Calculated properties

PBEsol+SOC run on B2 NiMn, -0.5% biaxial strain in the (001) plane finished: net spin moment = 2.14 μB/atom
HSE run on WRhCoCu (F-43m), on the lattice of NbRhCoCu finished: net spin moment = 0.27 μB/atom
DFT-LDA run on CaTiCl5 (C2/c, monoclinic) finished: net spin moment = 0.14 μB/atom
HSE run on NaTbTe2 (R-3m, rhombohedral) finished: net spin moment = 1.50 μB/atom
GGA-PBEsol run on CoNi4 (I4/m, tetragonal), +3% shear strain between [110] and [001] finished: net spin moment = 0.83 μB/atom
r²SCAN run on FeCoNi2 (I4/mmm, tetragonal) finished: net spin moment = 1.48 μB/atom
DFT-LDA run on ZrCo5 (F-43m, cubic) finished: net spin moment = 0.99 μB/atom
GGA-PBEsol run on AlNi7 (P2/m, monoclinic) finished: net spin moment = 0.32 μB/atom
TASK run on Tl2LiTiCl6 (P-3m1, trigonal) finished: net spin moment = 0.10 μB/atom
r²SCAN run on Ag3VF7 (Cm, monoclinic) finished: net spin moment = 0.09 μB/atom
AM05 run on Ti2NbTe4 (C2/m, monoclinic), +2.25% biaxial strain in the (001) plane finished: net spin moment = 0.00 μB/atom
DFT-LDA run on CrPd5P (P4/mmm, tetragonal) finished: net spin moment = 0.47 μB/atom
DFT-LDA run on Cs3FeSe4 (I4/mmm, tetragonal) (remark: not the ground state) finished: net spin moment = 0.47 μB/atom
SOGGA run on Sn2V2SSe7 (P3m1, trigonal) finished: net spin moment = 0.04 μB/atom
HSE run on Co5Ni3Pt2 (Amm2, orthorhombic), +4.5% shear strain between [010] and [001] finished: net spin moment = 1.35 μB/atom
GGA-PBEsol run on Ni3Au4 (I4/mmm, tetragonal), +2.4% uniaxial strain along [100] finished: net spin moment = 0.13 μB/atom
mBEEF run on MgPt2Ni (P4/mmm, tetragonal), spins alternating (001) planes finished: net spin moment = 0.00 μB/atom
GGA-PBEsol run on BaMnCO3F2 (P6_3/m, hexagonal), spins alternating (0001) planes finished: net spin moment = 0.00 μB/atom
GGA-PBEsol run on RuRhCo6 (Pmm2, orthorhombic), +2% biaxial strain in the (001) plane finished: net spin moment = 1.15 μB/atom
DFT-LDA run on CoPt2 (I4/mmm, tetragonal), +2% biaxial strain in the (001) plane, other dimensions held finished: net spin moment = 0.86 μB/atom
GGA-PBEsol run on W2MoCrN4 (P-6, hexagonal) finished: net spin moment = 0.01 μB/atom
MGGAC run on Fe3Ni2 (P4/mmm, tetragonal), +1.6% uniaxial strain along [100] finished: net spin moment = 1.99 μB/atom [experiment: unstrained Fe0.6Ni0.4 (alloy, Fm-3m): saturation moment per atom 1.78 μB (magnetisation)]
HSE run on Ca2IrGaO6 (C2/m, monoclinic) finished: net spin moment = 0.20 μB/atom
r²SCAN run on CoRhNiAg (Cmm2, orthorhombic) finished: net spin moment = 0.83 μB/atom
HSE run on Mn2IrCo2PtAl2 (P-4m2) finished: net spin moment = 1.29 μB/atom
HSE run on MnRu4Pb3 (I4/mmm, tetragonal), +1.6% biaxial strain in the (001) plane finished: net spin moment = 0.00 μB/atom
GAM run on NdAlSi2 (P-3m1, trigonal), +2.4% biaxial strain in the (0001) plane, other dimensions held finished: net spin moment = 0.95 μB/atom
r²SCAN run on Fe3Co3PdNi5 (Pmm2, orthorhombic), at 4 GPa finished: net spin moment = 1.48 μB/atom
GGA-PBEsol run on MnPd2Al4 (R-3m), spins alternating (0001) planes finished: net spin moment = 0.00 μB/atom
PBEsol+U+D3(BJ) run on Ag2CuF4 (Cmce, orthorhombic), +1% biaxial strain in the (001) plane finished: net spin moment = 0.14 μB/atom
vdW-DF-C09 run on Mg2CoPN4 (I-42m) finished: net spin moment = 0.00 μB/atom
HSE run on UBiTe (P4/nmm), +3% biaxial strain in the (001) plane finished: net spin moment = 0.94 μB/atom [experiment: unstrained UBiTe (P4/nmm): saturation moment per atom 0.7333 μB (single crystal, along c, 2 K, VSM magnetisation against field)]